Computed values

## Cs2HfCl3I3 (R3m)
GGA-PBEsol results
volume: 38.3 Å³ per atom

## orthorhombic HfZrSi4 (F222)
PET-OMat-S (machine-learned potential) results
remark: without LO-TO splitting
highest zone-center phonon frequency: 353 cm⁻¹

## trigonal AlB3N2P2 (P3m1)
GGA-PBEsol results
volume: 9.9 Å³ per atom

## O3-NaScO2 (R-3m)
mBJ results
mean electron effective mass: 1.56 electron masses

## B12GeC2 (Cm)
HSE06@PBE results
calculated band gap: 3.31 eV

## HfSnSe4 (P-3m1)
PBE+D3(BJ) results
remark: doubtful: the gap is so narrow that the bands may be inverted
mean electron effective mass: 0.36 electron masses

## monoclinic W3MoS5Se3 (Pm), at 8 GPa
GFN1-xTB (tight binding) results
volume: 16.1 Å³ per atom

## Zr2SnGeO8 (I-42m)
r²SCAN results
formation energy: -2.73 eV per atom

## cubic FeNi2 (Fd-3m)
MACE-MPA-0 (machine-learned potential) results
volume: 12.0 Å³ per atom

## BaVS3 (P63/mmc)
SevenNet-l3i5 (machine-learned potential) results
volume: 22.4 Å³ per atom
measured: volume 22.06 Å³/atom (diffraction)

## B3 aluminum antimonide
PW91 results
volume: 30.5 Å³ per atom
measured: volume 28.86 Å³/atom (diffraction)

## orthorhombic AgZn2GaS4 (Pmn21)
GGA-PBEsol results
volume: 20.2 Å³ per atom

## monoclinic BaS2 (barium disulfide) (C2/c), ε_biax = +3% in the (001) plane, all other strains zero
GGA-PBEsol results
calculated band gap: 1.58 eV
measured: BaS2 (C2/c): optical gap 2.7 eV (give or take 0.1, taken as an indirect gap, at room temperature, from a Tauc plot of transmittance, on a polycrystalline film)

## orthorhombic SnWO5 (Pmc21), +2% strain along [001], no Poisson relaxation
r2SCAN+SOC results
hole mass (harmonic mean over directions): 5.035 m_e
energy relative to the unstrained cell: 0.705 meV/atom
uniaxial stress, positive in tension: 0.706 GPa

## Zr2SeTe3 (P3m1), at 6 GPa
PBE+D3(BJ) results
volume: 24.9 Å³ per atom

## Na2Mn2PAs (P4mm)
MACE-MPA-0 (machine-learned potential) results
remark: doubtful: it relaxed to a cell whose proportions differ from the given one's by over 8%
lowest optical phonon at the zone centre (negative if imaginary): 121.8 cm⁻¹

## SrAl4 (I4/mmm)
r²SCAN results
density of states within about 0.2 eV of the Fermi level: 0.234 states/eV per atom

## tetragonal La2ZnTi3O10 (I-4m2), (110) biaxial strain, ε = -0.8%
PET-OMAD-S (machine-learned potential) results
volume: 12.1 Å³ per atom

## orthorhombic Zn3PAs (Cmme)
GGA-PBEsol results
lattice constant a: 7.870 Å
lattice constant b: 8.240 Å
lattice constant c: 5.795 Å
density: 5.338 g/cm³
mean distance to the nearest neighbour: 2.449 Å

## half-Heusler TaFeSb (F-43m), uniaxial strain ε = -1.5% along [110]
GGA-PBE results
calculated smallest direct gap: 1.485 eV

## rhombohedral Sc2Pt8GaSb (R3m), at 12 GPa
r²SCAN results
density of states within about 0.4 eV of the Fermi level: 0.413 states/eV per atom

## β-silicon nitride (P63/m), starting from the P63/m structure
PBE+D3 results
remark: doubtful: it includes the strain energy of another functional's geometry
formation energy: -1.26 eV per atom
measured: formation enthalpy -828 kJ/mol (powder, 298.15 K, fluorine combustion calorimetry)

## WMoSe2Te2 (P3m1), +1.5% biaxial strain in the (0001) plane
rev-vdW-DF2 results
volume: 23.4 Å³ per atom

## hexagonal Ru5Ni (P-6m2)
SevenNet-0 (machine-learned potential) results
volume: 13.3 Å³ per atom